AgAu2F8 (P21/c): theory against experiment

Volume: expt.: 14.38 Å³/atom (diffraction) | calculated: DFT (r2SCAN) 14.42 Å³/atom